BiSbAs2O8 (Pm), +3% uniaxial strain along [001] by rVV10 => ΔE vs. the undeformed cell 1.919 meV/atom, uniaxial normal stress (compression negative) 1.341 GPa
WFeZn₂ (P4/mmm, no. 123) by PET-OMat-S (machine-learned potential) => lowest ω_opt(Γ) (< 0 if imaginary) 87.74 1/cm
In₅P₂As₂Sb (Imm2, no. 44), ε_biax = +3% in the (001) plane by GFN1-xTB (tight binding) => ΔE vs. the undeformed cell 7.575 meV/atom, average in-plane stress (σ_xx + σ_yy)/2 (tensile > 0) 1.400 GPa
InF₃ (R3̄c, no. 167) by AM05 (remark: doubtful) => harmonic average of the effective mass of holes over crystal directions 3.031 m_e
wurtzite GaAs, -2.25% uniaxial deformation along [112̄0] by DFT (LDA) (remark: without LO-TO splitting) => ω_max(Γ) 280 1/cm; vs experimental value: GaAs (P63mc): highest zone-centre phonon 267 cm⁻¹ (nanostructure, Raman scattering at room temperature)
Pb2CGe (Cm) by DFT-PBEsol => heat of formation 0.9 eV per atom
SiSn (I212121) by DFT (r2SCAN) => bulk modulus K 64 GPa
LiMn₂F₆ (P321, no. 150) by PBE+U => maximum spin magnetic moment on a single atom 4.630 Bohr magnetons
CdTe by DFT-PBEsol (remark: without LO-TO splitting) => ω_max(Γ) 142 1/cm; vs experimental value: highest zone-centre phonon 141 cm⁻¹ (Raman scattering)
Mg2Cd2CaZnO6 (Cm) by DFT (LDA) => calculated electronic band gap 1.2 eV
HfS₂, free-standing 2D crystal by DFT (r2SCAN) => electron affinity (EA) 5.0 eV
Sr₂MgIrO₆ (Fm3̄m, no. 225), ε_biax = -3.6% in the (001) plane by DFT (r2SCAN) (remark: not the ground state) => average DOS within approximately ±0.2 eV of the Fermi level 0.116 states/eV per atom, near-E_F spin polarization -5.42 %, maximum spin magnetic moment on a single atom 1.091 Bohr magnetons
FeB-type TiSi, +1.5% uniaxial deformation along [010] by MACE-MPA-0 (machine-learned potential) => lowest ω_opt(Γ) (< 0 if imaginary) 140.2 1/cm
Cd₂STe (P3m1, no. 156), ε_biax = +1% in the (0001) plane by DFT-PBEsol => strain along the (0001) plane normal -0.866 %
TiBiRu₂O₆ (R3, no. 146) by DFT-PBEsol => magnetic moment 0.1 μB/atom
alpha-Fe by DFT-PBE => volume per atom 11 Å³ per atom; vs experimental value: volume 11.73 Å³/atom (diffraction)
TaVN2 (P3m1) by DFT-PBE => volume per atom 12 Å³ per atom
tetragonal BaTiO₃ (P4mm, no. 99), ε_biax = +0.5% in the (100) plane by DFT (r2SCAN) (remark: without LO-TO splitting) => ω_max(Γ) 560 1/cm; vs experimental value: unstrained BaTiO3 (P4mm): highest zone-centre phonon 515 cm⁻¹ (single crystal, Raman)
LuFe2B2C (I4/mmm) by DFT-PBEsol => direction-averaged resistivity scaling figure of merit (ρ_0λ) 13.20 10⁻¹⁶ Ω m², ρ_0λ within the basal plane 12.56 10⁻¹⁶ Ω m², product of resistivity and electron mean free path along the c direction 14.69 10⁻¹⁶ Ω m²
Sr₂ScTaO₆ (C2/c, no. 15), +1.5% biaxial strain in (001), no Poisson relaxation by r2SCAN+D3(BJ) => ΔE vs. the undeformed cell 6.997 meV/atom, average in-plane stress (σ_xx + σ_yy)/2 (tensile > 0) 5.654 GPa
NiV₂ (Fm3̄m, no. 225) by SevenNet-0 (machine-learned potential) => heat of formation 0.3 eV per atom
monoclinic Na₂CO₃, ε_biax = +2% in the (010) plane by GLLB-SC => electron effective mass 0.68 m_e
Fe₃NiB₄ (Cm, no. 8), +1% uniaxial deformation along [100] by MACE-MPA-0 (machine-learned potential) => ΔE vs. the undeformed cell 0.536 meV/atom, uniaxial normal stress (compression negative) 2.221 GPa
HfSiO4 (Cmmm) by PET-OMat-S (machine-learned potential) => bulk modulus K 240 GPa